Simulation summary

PBEsol gives ordered Sc0.5In0.5N (P4/mmm, tetragonal) (-3% strain along [110], no Poisson relaxation) a computed smallest direct gap of 1.000 eV.

PBE predicts that TiTaSiGe (Pmm2) (-1.6% biaxial strain in the (010) plane) has a density of states within about 0.2 eV of the Fermi level of 0.467 states/eV per atom.

PBE predicts that rutile TiO2 (P42/mnm) (at 6 GPa) has a hole mass (harmonic mean over directions) of 2.709 m_e. When TiO2 (anatase, I41/amd) at ambient pressure is measured, the hole mass is 0.8 m_e.

PBEsol predicts that B2 NiSi has a density of states within about 0.2 eV of the Fermi level of 0.286 states/eV per atom.

PBE predicts that Ba3HfTi2O9 (P4/mmm, tetragonal) (uniaxially strained by -1% along [001]) has a volume of 13.6 Å³/atom.

LDA predicts that CdMnSe2 (P3m1, trigonal) has a formation energy of -0.37 eV/atom.

vdW-DF-C09 predicts that spinel Lu2CdS4 (biaxial ε∥ = +0.8%, (001) plane) has a computed band gap of 0.89 eV. Experiment gives unstrained Lu2CdS4 (Fd-3m) a band gap of 2.5 eV (powder, 300 K, optical).

PET-MAD-S 1.6 (machine-learned potential) predicts that TaMoW2 (Pmmm, orthorhombic) has a shear modulus (Hill average) of 97.73 GPa, a Young's modulus (Hill average) of 252.7 GPa, a Poisson's ratio (Hill average) of 0.293, a longitudinal speed of sound in a polycrystal of 4.511 km/s, a transverse speed of sound in a polycrystal of 2.442 km/s and an elastic Debye temperature of 319.8 K.